At the MACE-MPA-0 (machine-learned potential) level, AlAg (R-3m, No. 166) (-3% uniaxial strain along [1-100], other dimensions held) shows an energy difference ΔE with respect to the unstrained lattice of 5.198 meV per atom and an applied uniaxial stress (σ > 0 for tension) of -3.578 GPa.
According to MS2, Zn6SeSTe4 (C222) has an orientationally averaged effective hole mass (harmonic average) of 0.234 mₑ.
When PtS2 (P-3m1) is measured, the volume is 18.26 Å³/atom (diffraction). According to GFN1-xTB (tight binding), PtS2 (P-3m1, No. 164) has a cell volume per atom of 16.2 A^3/atom.
According to PBE, Sn2Cr2Ni (Pnma, No. 62) has a calculated lowest unoccupied minus highest occupied band energy on the Brillouin-zone sampling grid (can exceed the band gap, 0 if smaller than 0.1 eV) of 0.00 eV.
According to r2SCAN, FeNa2C2O6 (R-3, No. 148) has a highest spin magnetic moment among all atomic sites of 3.660 μ_B.
Experiment gives unstrained BN (h-BN, P63/mmc) a band gap of 5.9 eV (approximate). At the r2SCAN+rVV10 level, BN (Fmm2, No. 42) (-1.2% uniaxial strain along [100]) shows a calculated bandgap energy of 3.82 eV.
According to PBEsol, B20 CoSi (P2_13, No. 198) has a cell volume per atom of 10.5 A^3/atom.
At the PBE0@PBE level, ordered Ga0.5Al0.5Sb (Cm, No. 8) shows a calculated bandgap energy of 1.47 eV.
According to PBE, MnZrP (Pnma, No. 62) has a cell volume per atom of 14.6 A^3/atom.
At the SCAN level, Cu3Se2 (P4mm, No. 99) shows a calculated bandgap energy of 0.00 eV.
Measurements on unstrained VBO3 (R-3c) find a = 4.573, c = 14.32 Å (diffraction). According to PBEsol, calcite-type VBO3 (R-3c, No. 167) (+2.4% biaxial strain in the (0001) plane) has a unit-cell parameter a of 4.708 Å, a unit-cell edge length c of 14.02 Å, a calculated density of 4.064 g/cm3, a mean nearest-neighbour (NN) spacing of 1.522 Å, a minimum first-shell distance around O of 1.394 Å and a longest O bond length in the first coordination shell of 1.394 Å.
According to rev-vdW-DF2, ordered CdS0.25Se0.5Te0.25 (P4mm, No. 99) has a DOS near EF (about ±0.2 eV) of 0.188 states/eV per atom.
According to LAK, CrNbN (P4/nmm, No. 129) (+1.2% biaxial strain in the (001) plane) has a DOS near EF (about ±0.2 eV) of 0.395 states/eV per atom.
At the PBEsol level, PdCo10Fe3 (P3m1, No. 156) shows a DOS near EF (about ±0.4 eV) of 1.192 states/eV per atom, a spin polarization near the Fermi level of -36.20 % and a highest spin magnetic moment among all atomic sites of 2.279 μ_B.
At the PBE level, LuFe9Ge2 (I41/amd) shows a calculated lowest unoccupied minus highest occupied band energy on the Brillouin-zone sampling grid (can exceed the band gap, 0 if smaller than 0.1 eV) of 0.00 eV.
At the PBE level, AlV4C3 (P6_3/mmc, No. 194) (on the lattice of V4InC3) shows a calculated bandgap energy of 0.00 eV.
At the PBEsol level, YFe5 (P6/mmm) (-3% biaxial strain in the (0001) plane) (remark: doubtful) shows an energy difference ΔE with respect to the unstrained lattice of 23.27 meV per atom.
According to AM05, CuLaOS (P4/nmm, No. 129) (remark: doubtful: it includes the strain energy of another functional's geometry) has a ΔEf of -2.02 eV/atom.
According to SevenNet-0 (machine-learned potential), ordered InP0.2As0.8 (I-4, No. 82) (-1% biaxial strain in the (001) plane) (remark: without LO-TO splitting) has a highest-frequency Γ mode without LO–TO splitting of 284 cm-1.
In experiments on unstrained TiBaO3 (R3m), the volume is 12.85 Å³/atom (diffraction). According to PBE, rhombohedral TiBaO3 (-1% uniaxial strain along [0001]) has a cell volume per atom of 13.4 A^3/atom.
According to PBEsol, Sn2Ru (I4/mcm, No. 140) (at 15 GPa) has a DOS near EF (about ±0.2 eV) of 0.578 states/eV per atom.
At the PBEsol level, ordered ZnIn0.5Al1.5O4 (R-3m, No. 166) (at 4 GPa) shows a me* of 0.31 mₑ.
At the MACE-MPA-0+D3(BJ) (machine-learned potential) level, ordered InTe0.5Se0.5 (Cm, No. 8) (Cm order with 48% unlike pairs) shows a ΔEf of -0.38 eV/atom.
At the PET-OMat-S+D3(BJ) (machine-learned potential) level, Al2PCl2Br (P2/m, No. 10) (remark: without LO-TO splitting) shows a highest-frequency Γ mode without LO–TO splitting of 545 cm-1.